Simulation summary

## tetragonal ZrO2(100) surface, slab thickness = 16.3 Å
HSE results
calculated band-gap energy: 5.00 eV
measured: bulk ZrO2 (tetragonal, P42/nmc): band gap = 5.8 eV

## MgZnSe2 (magnesium zinc selenide) [No. 186], (10-10) facet, slab thickness = 10.6 Å
HSE results
calculated minimum direct band gap: 2.498 eV

## BiSbSe3(100) surface [No. 62], slab thickness = 5.8 Å
HSE results
calculated band-gap energy: 1.48 eV

## In3Ga2PAs4 [No. 44]
PET-OMAD-S (machine-learned potential) results
formation energy per atom: -0.23 eV per atom

## HfSe2 [P21/c], (001) surface, 9.9 Å film
GGA-PBEsol results
remark: doubtful: it includes the strain energy of another functional's geometry
γ_surf: 0.69 J/m²

## Fe2AsCl [No. 99], sulfur-on-chlorine substitution, 25% S substitution
rev-vdW-DF2 results
DOS within ~0.4 eV of E_F: 0.635 states/eV per atom
near-E_F spin polarization: -9.54 %
total spin moment per cell: 15.64 μB
largest single-site spin moment (m_max): 2.209 μB

## diamond cubic Sn(110) surface, H-passivated thin film, t = 18.8 Å
r²SCAN results
remark: doubtful: it includes the strain energy of another functional's geometry
surface formation energy with respect to the bulk and H2 molecules: 0.491 J/m²

## Mg4ZnO5 (magnesium zinc oxide) [No. 87], (110) facet, slab thickness = 9.4 Å
GGA-PBEsol results
valence band maximum below the vacuum level: 4.79 eV

## InGa2Al3N6 [Cm], neutral Ga vacancy (site 1 of 2), 36-atom cell
GGA-PBE results
avg. 1NN radial relaxation around the defect (+ outward, − inward): 0.204 Å
max. displacement of host atoms: 0.285 Å

## Ni2GeSi [No. 11]
GGA-PBEsol results
DOS within ~0.4 eV of E_F: 0.297 states/eV per atom

## AlSb (aluminum antimonide) [No. 216], (110) facet, slab thickness = 8.7 Å
SCAN results
valence band maximum below the vacuum level: 5.07 eV
measured: ionisation energy = 5.15 eV (single crystal, (110) face, photoelectric threshold)

## InGaAsSb [Pmm2], (010) surface, 11.0 Å film
GGA-PBE results
valence band maximum below the vacuum level: 4.42 eV

## LiH [Fm-3m]
GGA-PBEsol results
bulk modulus B: 38 GPa
measured: bulk modulus = 33.1 GPa (0 K, adiabatic, 7Li isotope)

## orthorhombic GeS, freestanding sheet, 1L nanosheet
rev-vdW-DF2 results
EA: 3.53 eV
measured: GeS (Pnma): electron affinity = 4.11 eV (photoemission ionisation energy minus band gap)

## Hf2S (hafnium sulfide) [No. 194], neutral oxygen interstitial, supercell of 24 atoms
GGA-PBE results
max. displacement of host atoms: 0.079 Å

## Co-Pd-Ni compound CoPd2Ni [No. 47], (110) facet, slab thickness = 4.3 Å
r²SCAN results
DOS within ~0.2 eV of E_F: 1.059 states/eV per atom
near-E_F spin polarization: -62.65 %
largest single-site spin moment (m_max): 2.152 μB

## SnGeO4 [No. 65], neutral oxygen monovacancy (next to 1 Ge and 2 Sn), 24-atom supercell, referenced to the pure elements
optB86b-vdW results
remark: doubtful: it includes the strain energy of another functional's geometry
E_f: 3.96 eV

## tungstenite (WS2) [No. 194], freestanding sheet, 4L
HSE06@PBE results
EA: 3.72 eV
measured: WS2 (R3m): electron affinity = 3.62 eV (film, 1 layer, inverse photoemission with UPS)

## MoWP2O10 [No. 99]
PET-OMat-S (machine-learned potential) results
polycrystalline shear modulus in the Voigt-Reuss-Hill approximation: 69.36 GPa
modulus of elasticity (Hill average): 175.4 GPa
max. Γ phonon freq. (computed cell): 1018 cm-1
mixing energy relative to MoPO5 and WPO5 in the P4/n structure: 18.21 meV atom⁻¹
VRH Poisson's ratio: 0.265
v_L (polycrystal): 6.633 km s⁻¹

## CaF2-type NiSi2(110) surface, slab thickness = 9.5 Å
GGA-PBEsol results
γ_surf: 1.37 J/m²

## Y4S3O3 [Pnc2]
GGA-PBEsol results
formation energy per atom: -2.71 eV per atom

## MgCdZnO3 (magnesium cadmium zinc oxide) [No. 8], nickel-on-zinc substitution, 1/6 substitution
r2SCAN+rVV10 results
total spin moment per cell: 2.058 μB
largest single-site spin moment (m_max): 1.591 μB

## Pd2GeSi [No. 26]
GGA-PBE results
remark: without LO-TO splitting
ω_max(Γ): 333 cm-1

## Si2C3(001) surface [No. 12], slab thickness = 4.2 Å
DFT-LDA results
work function Φ: 5.17 eV

## simple cubic Ge [No. 221], neutral single vacancy, supercell of 32 atoms
GGA-PBE results
DOS within ~0.4 eV of E_F: 0.499 states/eV per atom

## δ-HfN(001) surface, slab thickness = 11.3 Å
PET-OMAD-S (machine-learned potential) results
γ_surf: 1.45 J/m²

## α-CuInSe2(110) surface, slab thickness = 4.1 Å
DFT-LDA results
remark: doubtful: it includes the strain energy of another functional's geometry
γ_surf: 0.51 J/m²

## Li2Ga2SiGe [P-4m2]
vdW-DF-C09 results
cell volume per atom: 17.4 Å3/atom

## Sc2InN3 (scandium indium nitride) [No. 139], (110) facet, slab thickness = 9.2 Å
GGA-PBE results
mean nearest-neighbour distance: 2.220 Å
slab thickness between the outermost nuclei: 7.005 Å
shortest interatomic distance: 2.169 Å

## Ga4ScAlN6 [Cm], C substituting for N (site 2 of 6), 1 in 18
MACE-MPA-0 (machine-learned potential) results
energy of substitution: 3.43 eV

## GeSiO4 [P2/c], (001) surface, 7.0 Å film
r²SCAN results
EA: 4.29 eV

## Mg2GeSiO6 [No. 146], neutral silicon on the germanium site, supercell of 40 atoms
GGA-PBE results
avg. 1NN radial relaxation around the defect (+ outward, − inward): -0.088 Å
max. displacement of host atoms: 0.112 Å